{"formula": "rock-salt hafnium monocarbide", "sg": "Fm-3m", "xc": "PBE", "cell volume per atom [Å³ per atom]": 12.6}
{"formula": "Mn2PdNiSb2", "sg": "P-62m", "xc": "PBEsol", "cell volume per atom [Å³ per atom]": 16.6}
{"formula": "Pb3Ge5", "sg": "C222", "xc": "PBEsol", "cell volume per atom [Å³ per atom]": 23.4}
{"formula": "SrSc2PbO6", "sg": "P4/mmm", "case": "at p = 6 GPa", "xc": "PBEsol", "cell volume per atom [Å³ per atom]": 13.1}
{"formula": "LuAlSe3", "sg": "C2/m", "xc": "PBE", "cell volume per atom [Å³ per atom]": 24.5}
{"formula": "Si6GeSn5", "sg": "P3m1", "case": "ε_biax = -3% in the (0001) plane", "xc": "MS2", "cell volume per atom [Å³ per atom]": 24.7}
{"formula": "ordered Zn0.5Hg0.5I2", "sg": "P-4m2", "xc": "PBE+D3(BJ)", "cell volume per atom [Å³ per atom]": 37.8}
{"formula": "4H-germanium", "sg": "P63/mmc", "observed": "Ge (Fd-3m): volume = 22.64 Å³/atom (298 K, diffraction)", "xc": "PET-MAD-S 1.6 (machine-learned potential)", "cell volume per atom [Å³ per atom]": 23.0}
{"formula": "Ba2YTi3O8", "sg": "P4/mmm", "xc": "PET-OMAD-S (machine-learned potential)", "cell volume per atom [Å³ per atom]": 12.6}
{"formula": "Sr6SnGeO2", "sg": "Imm2", "xc": "SevenNet-l3i5 (machine-learned potential)", "cell volume per atom [Å³ per atom]": 27.1}
{"formula": "ZrTaC2", "sg": "R-3m", "case": "uniaxially strained by +2% along [0001]", "xc": "LDA", "cell volume per atom [Å³ per atom]": 11.7}
{"formula": "CuPt-ordered In2PAs", "sg": "R3m", "xc": "LDA", "cell volume per atom [Å³ per atom]": 26.5}
{"formula": "alpha-zirconium monosilicide", "observed": "volume = 17.41 Å³/atom (diffraction)", "xc": "PBE+D2", "cell volume per atom [Å³ per atom]": 17.3}
{"formula": "ordered Hg0.5Cd0.5S", "sg": "P4/mmm", "xc": "PBEsol", "cell volume per atom [Å³ per atom]": 20.1}
{"formula": "MnGa2PbO6", "sg": "R-3", "case": "at p = 3 GPa", "xc": "PET-OMat-S (machine-learned potential)", "cell volume per atom [Å³ per atom]": 12.1}
{"formula": "YReFe2Si2", "sg": "Cmmm", "xc": "PET-OMat-S (machine-learned potential)", "cell volume per atom [Å³ per atom]": 14.9}